Computed values

Zr3SiSe (space group Cmcm, orthorhombic), +1.6% isotropic strain within the (001) plane
functional: r2SCAN
lattice constant a: 3.727 Å
lattice constant b: 12.64 Å
c lattice constant: 8.982 Å
crystal density: 5.975 g cm⁻³
average nearest-neighbor distance: 2.654 Å
minimum distance from Zr to its nearest neighbors: 2.531 Å

Ag2In (space group C2/c)
functional: PBEsol
lattice constant a: 8.816 Å
lattice constant b: 5.153 Å
c lattice constant: 5.706 Å
crystal density: 10.02 g cm⁻³
average nearest-neighbor distance: 2.897 Å
angle between the a and c axes of the conventional cell: 122.2 degrees

Ga2AlN2As (space group P3m1, trigonal), under an applied pressure of 6 GPa
functional: r2SCAN
lattice constant a: 3.353 Å
c lattice constant: 16.89 Å
crystal density: 5.441 g cm⁻³
average nearest-neighbor distance: 1.998 Å
minimum distance from Ga to its nearest neighbors: 1.932 Å
longest Ga bond length in the first coordination shell: 2.008 Å

Mg-Ir-Cu compound Mg4IrCu (space group I422, tetragonal), under an applied pressure of 10 GPa
functional: r2SCAN
lattice constant a: 6.101 Å
c lattice constant: 5.200 Å
crystal density: 6.057 g cm⁻³
average nearest-neighbor distance: 2.607 Å
minimum distance from Mg to its nearest neighbors: 2.610 Å
longest Mg bond length in the first coordination shell: 3.330 Å

AlB2-type HfB2 (space group P6/mmm), +1.5% uniaxial strain along [11-20]
functional: r2SCAN
lattice constant a: 3.146 Å
c lattice constant: 3.467 Å
crystal density: 11.09 g cm⁻³
average nearest-neighbor distance: 2.040 Å
minimum distance from B to its nearest neighbors: 1.807 Å
longest B bond length in the first coordination shell: 1.832 Å
experimental value: unstrained HfB2 (hexagonal, P6/mmm): a = 3.142, c = 3.476 Å, density = 11.2 g/cm³ (theoretical density)

LiBiOSe (space group P4/nmm, tetragonal), -2.25% isotropic strain within the (001) plane
functional: r2SCAN
lattice constant a: 3.884 Å
c lattice constant: 9.178 Å
crystal density: 7.456 g cm⁻³
average nearest-neighbor distance: 2.416 Å
minimum distance from O to its nearest neighbors: 2.316 Å
longest O bond length in the first coordination shell: 2.316 Å

SrAgSi3 (space group Fmm2)
functional: r2SCAN
lattice constant a: 6.207 Å
lattice constant b: 6.211 Å
c lattice constant: 10.24 Å
crystal density: 4.709 g cm⁻³
average nearest-neighbor distance: 2.684 Å
mean bond length at the Ag site for 5-fold coordination: 2.567 Å

In3AlAs2Sb2 (space group P3m1), at 2 GPa
functional: r2SCAN
lattice constant a: 4.334 Å
c lattice constant: 14.37 Å
crystal density: 5.434 g cm⁻³
average nearest-neighbor distance: 2.620 Å
minimum distance from As to its nearest neighbors: 2.448 Å
longest As bond length in the first coordination shell: 2.644 Å

CdFe2SiP (space group I4mm, tetragonal)
functional: r2SCAN
lattice constant a: 3.882 Å
c lattice constant: 8.982 Å
crystal density: 6.948 g cm⁻³
average nearest-neighbor distance: 2.359 Å

Zn2GeSiP4 (space group I-4, tetragonal)
functional: r2SCAN
lattice constant a: 5.412 Å
c lattice constant: 10.60 Å
crystal density: 3.803 g cm⁻³
average nearest-neighbor distance: 2.293 Å
mean bond length at the Zn site for 4-fold coordination: 2.361 Å

LaCuOS (space group P4/nmm, tetragonal), under an applied pressure of 5 GPa
functional: r2SCAN
lattice constant a: 3.930 Å
c lattice constant: 8.323 Å
crystal density: 6.471 g cm⁻³
average nearest-neighbor distance: 2.356 Å
average La-site bond length (4 nearest neighbors): 2.338 Å
experimental value: LaCuOS (P4/nmm) at ambient pressure: a = 3.996, c = 8.517 Å (powder, X-ray diffraction); LaCuOS (P4/nmm) at ambient pressure: density = 6.14 g/cm³ (measured density)

Hf2N (hafnium nitride) (space group P-3m1, trigonal)
functional: r2SCAN
lattice constant a: 3.225 Å
c lattice constant: 5.162 Å
crystal density: 13.25 g cm⁻³
average nearest-neighbor distance: 2.259 Å

Ga7NP6 (space group R3m, rhombohedral)
functional: r2SCAN
lattice constant a: 3.774 Å
c lattice constant: 64.56 Å
crystal density: 4.303 g cm⁻³
average nearest-neighbor distance: 2.269 Å

ZrTi3Si4 (zirconium titanium silicide) (space group Cm, monoclinic), +1% strain applied along the [100] axis
functional: r2SCAN
lattice constant a: 7.254 Å
lattice constant b: 7.251 Å
c lattice constant: 5.089 Å
crystal density: 4.611 g cm⁻³
average nearest-neighbor distance: 2.493 Å
minimum distance from Zr to its nearest neighbors: 2.620 Å

HgSnAs2 (mercury tin arsenide) (space group I-42d, tetragonal)
functional: r2SCAN
lattice constant a: 6.148 Å
c lattice constant: 12.08 Å
crystal density: 6.828 g cm⁻³
average nearest-neighbor distance: 2.640 Å
mean bond length at the Hg site for 4-fold coordination: 2.658 Å

BaNiO3 (barium nickel oxide) (space group P63mc, hexagonal), +3% strain applied along the [11-20] axis
functional: PBEsol
lattice constant a: 5.586 Å
c lattice constant: 4.784 Å
crystal density: 6.148 g cm⁻³
average nearest-neighbor distance: 2.051 Å
minimum distance from Ba to its nearest neighbors: 2.784 Å
longest Ba bond length in the first coordination shell: 3.581 Å
experimental value: unstrained BaNiO3 (P63mc): a = 5.631, c = 4.808 Å (diffraction)